First-principles data

formula	symmetry	method	K0 [GPa]	measured
CoRbF3	Cmcm	r2SCAN+U	65	CoRbF3 (Pm-3m): bulk modulus = 80.1 GPa (adiabatic)
La3BO3S3	P-1	r²SCAN	87	-